DFT (PBEsol) gives gallium at the silicon position (Ga_Si) (next to 1 Co, 3 Ni, 3 Si and 3 W) in Ni2Co2WSi7 (R3m) (14.3% Ga) a lattice parameter along the a axis of 3.827 Å, a lattice parameter c of 37.54 Å, a mean dopant–neighbour distance over the 10 closest atoms of 2.607 Å and a lattice volume change on a per-atom basis of 0.951 %.
DFT (r2SCAN) gives Ni2B (dinickel boride) (I4/mcm) a lattice parameter along the a axis of 4.929 Å, a lattice parameter c of 4.214 Å, a D_calc of 8.318 g cm⁻³, a mean NN distance of 2.111 Å and a shortest interatomic distance of 2.107 Å. As measured, it has a = 4.99, c = 4.245 Å (CuAl2 type (C16), X-ray diffraction) and a density of 7.9 g/cm³ (CuAl2 type).
DFT (PBEsol) gives As substituting for Sb in AlSb (F-43m) (1 in 16) a lattice parameter along the a axis of 6.125 Å, a mean dopant–neighbour distance over the 4 closest atoms of 2.503 Å and a lattice volume change on a per-atom basis of -1.489 %.
DFT (PBE) gives TiTa3C4 (Pmmm) a lattice parameter along the a axis of 3.144 Å, a unit cell dimension b of 4.452 Å and a lattice parameter c of 6.284 Å.
DFT (r2SCAN) predicts that carbon at the nitrogen position (C_N) (next to 2 Al and 2 Ga) in Al2GaN3 (P2) (1 in 12) has a lattice parameter along the a axis of 4.402 Å, a unit cell dimension b of 4.402 Å, a lattice parameter c of 7.089 Å, a mean dopant–neighbour distance over the 4 closest atoms of 1.966 Å and a lattice volume change on a per-atom basis of 1.274 %.
DFT (PBEsol) predicts that scandium at the titanium position (Sc_Ti) in tausonite (strontium titanate) (1 in 8) has a lattice parameter along the a axis of 3.920 Å, a mean dopant–neighbour distance over the 6 closest atoms of 2.034 Å and a lattice volume change on a per-atom basis of 1.854 %.
DFT (r2SCAN) gives N substituting for O (site 1 of 4) in LuYTa2O8 (C2) (12.5% N) a lattice parameter along the a axis of 6.961 Å, a unit cell dimension b of 10.94 Å, a lattice parameter c of 5.033 Å, a mean shortest interatomic distance from the doping site of 2.004 Å and a lattice volume change on a per-atom basis of 1.608 %.
DFT (r2SCAN) predicts that ordered Ta0.5Nb0.5Co3 (P-6m2) has a lattice parameter along the a axis of 5.118 Å and a lattice parameter c of 4.114 Å.
DFT (PBEsol) predicts that AlIn6P2As5 (P1) has a lattice parameter along the a axis of 4.222 Å, a unit cell dimension b of 7.298 Å and a lattice parameter c of 12.67 Å.
DFT (r2SCAN) gives KNO3 (potassium nitrate) (R3m) a lattice parameter along the a axis of 5.454 Å, a lattice parameter c of 8.692 Å, a D_calc of 2.249 g cm⁻³, a mean NN distance of 1.565 Å and a shortest interatomic distance of 1.261 Å. In the lab, it shows a = 5.47, c = 8.992 Å (single crystal, 298 K, single-crystal X-ray diffraction). In the lab, KNO3 (saltpeter, Pnma) shows a density of 2.11 g/cm³ (283.8 K).
DFT (PBE) gives Ti2InN MAX phase a lattice parameter along the a axis of 3.095 Å and a lattice parameter c of 14.05 Å. Measurements on it find a = 3.07, c = 13.97 Å (hexagonal).
DFT (PBEsol) predicts that Al2NP (P3m1) (under -0.5% of biaxial strain in the (0001) plane (on the ordered crystal's own axes)) has a lattice parameter along the a axis of 3.440 Å and a lattice parameter c of 5.783 Å.
DFT (PBE) predicts that sulfur at the nitrogen position (S_N) (site 1 of 2) in γ-Nb4N3 (1 in 15) has a lattice parameter along the a axis of 4.442 Å, a lattice parameter c of 8.745 Å, a mean dopant–neighbour distance over the 6 closest atoms of 2.408 Å and a lattice volume change on a per-atom basis of 3.022 %.
PBE+D3(BJ) predicts that ordered In0.75Ga0.25Te0.25Se0.75 (P3m1) has a lattice parameter along the a axis of 4.034 Å, a lattice parameter c of 16.55 Å, a D_calc of 5.542 g cm⁻³, a mean NN distance of 2.645 Å and an average bond length from Ga to its 4 closest atoms of 2.573 Å.
DFT (PBEsol) gives V substituting for Ti (site 2 of 3) in TiSiC2 (P3m1) (1 in 9) a lattice parameter along the a axis of 3.164 Å, a lattice parameter c of 15.88 Å, a mean dopant–neighbour distance over the 4 closest atoms of 1.908 Å and a lattice volume change on a per-atom basis of -0.778 %.
DFT-LDA gives Al5GaN6 (Cm) a lattice parameter along the a axis of 11.34 Å, a unit cell dimension b of 3.105 Å, a lattice parameter c of 7.335 Å and an angle β between the conventional lattice vectors a and c of 104.6 deg.
DFT (r2SCAN) gives tellurium at the arsenic position (Te_As) in cubic boron arsenide (F-43m) (12.5% Te) a lattice parameter along the a axis of 4.849 Å, a mean dopant–neighbour distance over the 4 closest atoms of 2.221 Å and a lattice volume change on a per-atom basis of 3.940 %.
DFT (PBE) gives Al2Ti4CN (P-3m1) a lattice parameter along the a axis of 3.034 Å and a lattice parameter c of 13.66 Å.
DFT (PBE) gives hafnium at the scandium position (Hf_Sc) in CoScLiH5 (P4/nmm) (1 in 4) a lattice parameter along the a axis of 4.498 Å, a lattice parameter c of 6.607 Å, a mean dopant–neighbour distance over the 8 closest atoms of 2.150 Å and a lattice volume change on a per-atom basis of 0.025 %.
PBE+D3(BJ) gives InGaSeTe (R3m) (under -2.4% of biaxial strain in the (0001) plane (on the ordered crystal's own axes)) a lattice parameter along the a axis of 3.962 Å and a lattice parameter c of 25.19 Å.
PBE+D3(BJ) gives CdGeCl6 (R3) a lattice parameter along the a axis of 6.365 Å, a lattice parameter c of 17.30 Å, a D_calc of 3.264 g cm⁻³, a mean NN distance of 2.368 Å and an average spacing between adjacent layers of 5.766 Å.
DFT (PBEsol) gives cadmium at the gallium position (Cd_Ga) (site 3 of 3) in AlGa3N3P (P3m1) (1 in 12) a lattice parameter along the a axis of 3.318 Å, a lattice parameter c of 11.24 Å, a mean dopant–neighbour distance over the 3 closest atoms of 2.194 Å and a lattice volume change on a per-atom basis of 1.525 %.
DFT (r2SCAN) predicts that Cu2AgCo (P3m1) has a lattice parameter along the a axis of 2.634 Å, a lattice parameter c of 8.657 Å, a D_calc of 9.386 g cm⁻³, a mean NN distance of 2.550 Å and an average bond length from Co to its 12 closest atoms of 2.646 Å.
DFT (PBEsol) predicts that wurtzite HgSe (P63mc) has a lattice parameter along the a axis of 4.346 Å, a lattice parameter c of 7.103 Å, a D_calc of 7.990 g cm⁻³, a mean NN distance of 2.660 Å and a shortest interatomic distance of 2.660 Å. Measurements on HgSe (F-43m) find a density of 8.25 g/cm³ (300 K).